First-principles data

[RS-DDH] rhombohedral BiCaFeHfO6 (No. 146) (remark: not the ground state): magnetization M = 0.50 μB per atom
[r²SCAN] NaGdSe2 (R-3m), -1.6% biaxial strain in the (0001) plane: magnetization M = 1.75 μB per atom
[PBEsol+SOC] rhombohedral Al2Ti3 (No. 166): magnetization M = 0.23 μB per atom
[r²SCAN] tetragonal Cl5Cs2MoO (No. 107): magnetization M = 0.11 μB per atom
[r²SCAN] NiMoO3 (R-3), +1% biaxial strain in the (0001) plane: magnetization M = 0.20 μB per atom
[WC] cubic FeO3Sr: magnetization M = 0.70 μB per atom [measured: saturation moment per atom 0.7 μB (in a saturating field, 4 K, pulsed-field magnetization along [111])]
[r²SCAN] MnCo4Pd (P2/m): magnetization M = 1.93 μB per atom
[HSE] AlB2-type B2Cr (No. 191), biaxial ε∥ = +2.25%, (11-20) plane: magnetization M = 0.79 μB per atom